Computed values

Crystal & Symmetry & Method & Bulk modulus B$_0$ [GPa] & measured \\
\hline
TaMo2Ga2B4 & Pmma & r²SCAN & 247 & - \\
Cu$_4$KSn$_2$ & R$\bar{3}$m, no. 166 & r2SCAN+rVV10 & 52 & - \\
CaLa2SnO6 & R-3 & r²SCAN & 111 & - \\
Mo$_3$N$_6$Y$_2$ & P6$_3$/mcm, no. 193 & r²SCAN & 245 & - \\
CdLaSe$_4$Y & Imma, no. 74 & r2SCAN+rVV10 & 55 & - \\
Sr4IrO6 & R-3c & r²SCAN & 106 & - \\
niobium(IV) oxide (NbO$_2$) & I4$_1$/a, no. 88 & r²SCAN & 229 & NbO2 (tetragonal, I41/a): bulk modulus 235.42 GPa (296 K, adiabatic, Hill average from single-crystal constants, ultrasonic pulse) \\
BaFe$_7$InS$_{32}$Sc$_{15}$ & Cm, no. 8 & r²SCAN & 75 & - \\
yttrium monosilicide (YSi) & Pnma, no. 62 & r²SCAN & 93 & - \\
Cu4CdFeIn2Te8 & P-4 & r²SCAN & 50 & - \\
layered perovskite lanthanum dititanate & P2$_1$, no. 4 & r²SCAN & 145 & - \\
PdP2 & C2/c & r²SCAN & 121 & - \\
Na7EuBe8GeO4(AsO4)7 & C2 & r²SCAN & 67 & - \\
Mg$_5$O$_{15}$Ta$_4$ & P1, no. 1 & r²SCAN & 151 & - \\
α-diarsenic tritelluride & C2/m, no. 12 & r2SCAN+D4 & 24 & bulk modulus 24 GPa (powder, high-pressure X-ray diffraction) \\
Ge$_6$Ni$_6$Pd$_5$ & I4/mmm, no. 139 & r²SCAN & 159 & - \\
KLiO & Cmce, no. 64 & r2SCAN+rVV10 & 42 & - \\
BaITe & Immm, no. 71 & r2SCAN+rVV10 & 21 & - \\
rubidium metatitanate (Rb$_2$TiO$_3$) & Cmcm, no. 63 & r²SCAN & 57 & - \\
scandium tungstate (Sc$_2$W$_3$O$_{12}$) & Ia$\bar{3}$d, no. 230 & r²SCAN & 43 & - \\
Ti4F15 & P21 & r2SCAN+U+rVV10 & 17 & - \\
Be$_6$Mg$_2$SeTe$_7$ & P$\bar{4}$m2, no. 115 & r2SCAN+rVV10 & 56 & - \\
La2AgAlB9 & I4/mmm & r²SCAN & 141 & - \\
HgPd$_5$ & C2/m, no. 12 & LDA & 205 & - \\